DFT results

Formula	Space group	Case	Theory	Result	measured
TiWSSe<sub>2</sub>Te	P3m1, trigonal	-	r2SCAN+rVV10	formation energy -0.80 eV per atom	-
Mg3ZnGe8O20	Pm	-	hybrid DFT (HSE06)	computed band gap 4.48 eV	-
Ni<sub>7</sub>Ta	P-6m2, hexagonal	-	DFT (LDA)	density of states within about 0.2 eV of the Fermi level 1.306 states/eV per atom	-
HgZnGe<sub>2</sub>P<sub>3</sub>As	P1, triclinic	-	hybrid DFT (HSE06)	computed band gap 1.37 eV	-
CuAg<sub>2</sub>FrSe<sub>2</sub>	C2/m, monoclinic	-	hybrid DFT (HSE06)	computed smallest direct gap 3.035 eV; shear modulus (Hill average) 5.75 GPa; Young's modulus (Hill average) 14.72 GPa; Poisson's ratio (Hill average) 0.281; longitudinal speed of sound in a polycrystal 1.907 km/s; transverse speed of sound in a polycrystal 1.053 km/s	-
CuCd2GaTe4	Pmn21	-	DFT (r2SCAN)	formation energy -0.43 eV per atom	-
sodium orthoantimonate	I-43m, cubic	-	hybrid DFT (HSE06)	computed band gap 3.87 eV	-
VMo<sub>3</sub>Se<sub>3</sub>Te<sub>5</sub>	P3m1, trigonal	at p = 3 GPa	r2SCAN+rVV10	volume 22.4 Å³ per atom	-
RhRb<sub>5</sub>TeO<sub>2</sub>	P4/mmm, tetragonal	-	r2SCAN+SOC	magnetic moment 0.22 μB per atom	-
Cu2ZnSiS4	Pc	-0.5% uniaxial strain along [100]	DFT (r2SCAN)	computed smallest direct gap 2.194 eV	unstrained Cu2ZnSiS4 (wurtz-stannite, Pmn21): smallest direct gap 3.32 eV (300 K)
fergusonite gadolinium niobate	-	+1% isotropic strain within the (001) plane	DFT (r2SCAN)	magnetic moment 1.17 μB per atom	-
manganese disulfide	Fd-3m, cubic	fixed TiS<sub>2</sub> cell	MS-PBEl	computed band gap 0.20 eV	unstrained MnS2 (Pa-3): band gap 2.0 eV (approximate value quoted from Zhou et al.)